Ta3PdNi2 in P4/mmm, #123; hybrid DFT (HSE06) (remark: without LO-TO splitting); maximum zone-center phonon frequency (no LO-TO splitting) 226 cm-1
ZnHg2S3 in Cc, #9; SevenNet-0 (machine-learned potential) (remark: without LO-TO splitting); maximum zone-center phonon frequency (no LO-TO splitting) 275 cm-1
Ti3Mo13 in Amm2; MACE-MPA-0 (machine-learned potential) (remark: without LO-TO splitting); maximum zone-center phonon frequency (no LO-TO splitting) 277 cm-1
CsLi2Br3 in P-4m2; SevenNet-0 (machine-learned potential) (remark: without LO-TO splitting); maximum zone-center phonon frequency (no LO-TO splitting) 316 cm-1
β-magnesium silicide, +2.4% [111] uniaxial strain; optB88-vdW (remark: without LO-TO splitting); maximum zone-center phonon frequency (no LO-TO splitting) 276 cm-1; vs experiment: unstrained Mg2Si (Fm-3m): highest zone-centre phonon 266.9 cm⁻¹ (300 K, infrared-active TO mode)
CrRhNi6 in Fmmm, #69; MACE-MPA-0 (machine-learned potential) (remark: without LO-TO splitting); maximum zone-center phonon frequency (no LO-TO splitting) 250 cm-1
wurtzite MgSe in P63mc, -2.25% uniaxial strain along [1-100]; DFT (PBEsol) (remark: without LO-TO splitting); maximum zone-center phonon frequency (no LO-TO splitting) 294 cm-1
V2GaSi in P6_3/mmc, #194; DFT (PBEsol) (remark: without LO-TO splitting); maximum zone-center phonon frequency (no LO-TO splitting) 466 cm-1
RbMgCuTe2 in I-4m2, #119; AM05 (remark: without LO-TO splitting); maximum zone-center phonon frequency (no LO-TO splitting) 287 cm-1
Ti2W3Ni in C2; EAM (force field) (remark: doubtful; without LO-TO splitting); maximum zone-center phonon frequency (no LO-TO splitting) 309 cm-1
Be2Cd3Se3Te2 in R3m, #160; PET-OMat-S (machine-learned potential) (remark: without LO-TO splitting); maximum zone-center phonon frequency (no LO-TO splitting) 525 cm-1
ZnSnH6 in R-3; PET-MAD-S 1.6 (machine-learned potential) (remark: doubtful; without LO-TO splitting); maximum zone-center phonon frequency (no LO-TO splitting) 1737 cm-1